First-principles data

At the PET-MAD-S 1.6 (machine-learned potential) level, AuMg₄Pd₃ (No. 166) shows an atomic volume of 16.1 Å3/atom.

According to HSE06+D3, C₁₄H₈O₂ (No. 14) (at 1.5 GPa) has a theoretical band gap E_g of 3.04 eV.

At the GGA-PBEsol level, Cl₆CsNaRbY (No. 216) ((001) plane strained biaxially by -2.4%, remaining dimensions unchanged) shows a theoretical direct band gap of 4.994 eV.

At the HSE level, Ca5Cd4Sn (P4/mmm) shows a theoretical band gap E_g of 0.00 eV.

According to PET-MAD-S 1.6 (machine-learned potential), ordered CdSnSb₁.₅P₀.₅ (No. 5) has a formation energy from the elements of -0.10 eV per atom.

At the MS2 level, MgIn2SnO6 (P-6m2) shows a theoretical band gap E_g of 0.17 eV.

At the r²SCAN level, NiSbSn (No. 166) shows a lattice constant a of 4.523 angstrom, a lattice parameter c of 21.17 angstrom, a D_calc of 7.949 g cm⁻³, an average nearest-neighbor distance ⟨d_NN⟩ of 2.673 angstrom, a d_min(Sn–first shell) of 2.661 angstrom and a largest Sn–ligand distance in the first coordination shell of 3.146 angstrom.

According to SevenNet-l3i5 (machine-learned potential), NdGa2Sb (P4/mmm) has an atomic volume of 23.8 Å3/atom.

According to GGA-PBEsol, TiMoNiRu5 (Pmm2) (on the lattice of TiMoNiAl5) has an electronic density of states near the Fermi level (within about 0.2 eV) of 0.960 states/eV per atom.

According to GGA-PBEsol, D022-Mn3Ga (I4/mmm) (remark: not the ground state) has an energy relative to the P63/mmc phase of -12.75 meV atom⁻¹, a Poisson's ratio from the Hill-averaged bulk and shear moduli of 0.337, a polycrystalline longitudinal elastic wave velocity v_l of 5.911 km s⁻¹, a transverse elastic wave velocity in the polycrystal of 2.932 km s⁻¹ and a Θ_D (elastic) of 432.9 K.

At the PET-MAD-S 1.6+D3(BJ) (machine-learned potential) level, fcc Rn (initially FCC) shows a G_VRH of 0.66 GPa, a polycrystalline Young's modulus (Hill) of 1.85 GPa, a C11 of 3.61 GPa, a C12 of 3.23 GPa, a C44 of 1.42 GPa and a Poisson's ratio from the Hill-averaged bulk and shear moduli of 0.408.

According to r²SCAN, B₂CaS₄ (No. 87) (remark: doubtful) has a conduction-band effective mass of 1.69 m₀.

According to HSE06+D3(BJ), NbSSe₅Sn₂ (No. 156) (at 1.5 GPa) has an electronic density of states near the Fermi level (within about 0.2 eV) of 0.198 states/eV per atom.

At the evGW@r2SCAN level, Cd₃KLiO₄ (No. 8) shows a theoretical direct band gap of 2.200 eV.

At the HLE17 level, Co₄Ir₂NiRh (No. 123) shows a net spin moment of 1.36 μB per atom.

According to BEEF-vdW, ordered TiCoSi₀.₅Ge₀.₅ (No. 26) (Pmc21-type order, 25% pairs of dissimilar atoms) has a theoretical band gap E_g of 0.00 eV.

According to GGA-PBEsol, ordered K₀.₂Na₀.₈Cl (No. 71) has an atomic volume of 23.8 Å3/atom.

At the GGA-PBEsol level, PtV (No. 221) shows an atomic volume of 14.6 Å3/atom. Experimentally, PtV (P4/mmm) has a volume of 14.08 Å³/atom (diffraction).

At the HSE level, Br₂CaClRb (No. 63) shows a theoretical direct band gap of 6.064 eV.

At the GGA-PBEsol level, CoGe₂Pt₂Ti (No. 187) shows a net spin moment of 0.14 μB per atom.

According to r²SCAN, GaO₈Pb₄Ta (No. 65) (at 4 GPa) has a directional harmonic mean hole mass ⟨1/m_h*⟩⁻¹ of 0.523 m₀.

At the r²SCAN level, TiWCoCu (Pm) shows an atomic volume of 13.6 Å3/atom.

At the r²SCAN level, AuGaHg₂Te₄ (No. 82) shows an atomic volume of 32.7 Å3/atom.

According to HSE, Ca₃LaSe₄ (No. 65) has a theoretical band gap E_g of 0.00 eV.

At the SevenNet-l3i5 (machine-learned potential) level, Hf₄Ru₃Zn (No. 123) shows a C44 of 35.55 GPa, a Poisson's ratio from the Hill-averaged bulk and shear moduli of 0.404, a polycrystalline longitudinal elastic wave velocity v_l of 4.034 km s⁻¹, a transverse elastic wave velocity in the polycrystal of 1.620 km s⁻¹ and a Θ_D (elastic) of 210.6 K.

At the r²SCAN level, Br₂GaI (No. 12) shows a conduction-band effective mass of 1.42 m₀.

At the Stillinger-Weber (force field) level, Hg4Zn2S3Te3 (P3m1) shows an atomic volume of 27.4 Å3/atom.

At the GLLB-SC level, Ca₂SSb₂Sr₂ (No. 139) (shear strain of +4.5% between the [001] and [110] directions) shows a conduction-band effective mass of 0.32 m₀.

According to HSE, B₃CsS₅ (No. 1) has a theoretical direct band gap of 3.578 eV.

At the r2SCAN+D3(BJ)-ATM level, C₆H₄Br₂O₂S (No. 7) shows a conduction-band effective mass of 1.01 m₀.

At the TM level, Hf₂N₆NbV₃ (No. 156) (lattice parameters set to Cr₃NbHf₂N₆ values) shows an electronic density of states near the Fermi level (within about 0.4 eV) of 0.591 states/eV per atom.

According to HSE, ordered Ba₀.₅Sr₀.₅Mn₂O₄ (No. 162) has a largest on-site spin moment of 3.859 Bohr magnetons.